Simulation summary

With PET-OMat-S+D3(BJ) (machine-learned potential), we obtain for lithium yttrium scandium iodide (Li2YScI8) (C2/m, no. 12) a bulk modulus of 15 GPa.
Calculations on NiSbTe (P3m1, no. 156) with r2SCAN+rVV10 yield a bulk modulus of 51 GPa.
With DFT (PBEsol), we obtain for BiGa4PSb2 (Pmm2, no. 25) a bulk modulus of 54 GPa.
With DFT (PBEsol), we obtain for titanium molybdenum boride (TiMo3B4) (Pmm2, no. 25) a bulk modulus of 303 GPa.
Calculations on Cu2S2SiTe2Zn (Fmm2, no. 42) with DFT (PBEsol) yield a bulk modulus of 70 GPa.
With MACE-MPA-0 (machine-learned potential), we obtain for Sn3GeSi (R3m) a bulk modulus of 46 GPa.
Calculations on the Zr-Ta-Au compound Zr2Ta2Au (I4/mmm, no. 139) with DFT (PBEsol) yield a bulk modulus of 154 GPa.
Calculations on Ag2SeTeTl2 (P-6m2, no. 187) with DFT (PBEsol) yield a bulk modulus of 39 GPa.
With rVV10, we obtain for As2BrClHg3 (P1, no. 1) a bulk modulus of 23 GPa.
Calculations on Cd3S2Te2Zn (Pmm2, no. 25) with Stillinger-Weber (force field) yield a bulk modulus of 55 GPa.
Calculations on titanium nickel phosphide (TiNi2P2) (P-3m1, no. 164) with DFT (PBEsol) yield a bulk modulus of 175 GPa.
Calculations on barium magnesium germanide (BaMg4Ge3) (P4/mmm, no. 123) with DFT (PBEsol) yield a bulk modulus of 51 GPa.
With DFT (PBEsol), we obtain for MgSe4TeZn4 (Imm2, no. 44) a bulk modulus of 58 GPa.
Calculations on YZnNS (R-3m) with PET-OMAD-S+D3(BJ) (machine-learned potential) yield a bulk modulus of 58 GPa.
Calculations on potassium gallium fluoride (KGa2F7) (Cmmm, no. 65) with PET-MAD-S 1.6 (machine-learned potential) (remark: doubtful: the cell is unstable against strain in DFT) yield a bulk modulus of 99 GPa.
Calculations on BC3Ti3 (P4/mmm, no. 123) with HISS yield a bulk modulus of 254 GPa.
With DFT (PBEsol), we obtain for ZrRh2 (Fd-3m) a bulk modulus of 224 GPa.
Calculations on the Ti-Ir-Au compound TiIr2Au (P4/mmm, no. 123) with PET-OMAD-S (machine-learned potential) yield a bulk modulus of 256 GPa.
Calculations on BeCu2GeSe4 (I-42m, no. 121) with PET-OMAD-S (machine-learned potential) yield a bulk modulus of 70 GPa.
Experimentally, RuB (P-6m2) has a bulk modulus of 261 GPa (powder). With r2SCAN meta-GGA, we obtain for WC-type ruthenium monoboride a bulk modulus of 325 GPa.
With DFT (PBEsol), we obtain for Al2Ga3P2Sb3 (R3m, no. 160) a bulk modulus of 63 GPa.
With DFT (PBEsol), we obtain for sodium barium arsenide (NaBaAs) (P6_3/mmc, no. 194) a bulk modulus of 32 GPa.
With DFT (PBEsol), we obtain for magnesium platinum gallium germanide (Mg3PtGa3Ge2) (P-62m, no. 189) a bulk modulus of 80 GPa.
With DFT (PBEsol), we obtain for GeNb2Si7W2 (P4mm, no. 99) a bulk modulus of 202 GPa.
Calculations on barium strontium tantalum oxide (BaSrTa2O6) (P4/mmm, no. 123) with vdW-DF2 yield a bulk modulus of 165 GPa.
With DFT (PBEsol), we obtain for the V-Rh-Al compound V5RhAl2 (P-4m2, no. 115) a bulk modulus of 190 GPa.
With SevenNet-0 (machine-learned potential), we obtain for nickel indium germanide (Ni3In2Ge) (P6/mmm, no. 191) a bulk modulus of 122 GPa.
Calculations on the Ta-W-Ru-Pt compound TaWRu4Pt2 (I4/mmm, no. 139) with SevenNet-l3i5 (machine-learned potential) yield a bulk modulus of 281 GPa.
With PET-OMAD-S (machine-learned potential), we obtain for Au3NbSeTe3 (R3m, no. 160) a bulk modulus of 30 GPa.
With HSE06 hybrid DFT, we obtain for TiZn2Ga (P4/mmm) a bulk modulus of 111 GPa.
With HSE06 hybrid DFT, we obtain for SrGa2Se2Te2 (Cccm) a bulk modulus of 28 GPa.
With PET-MAD-S 1.6+D3(BJ) (machine-learned potential), we obtain for Ca2PtSe (R-3m) a bulk modulus of 50 GPa.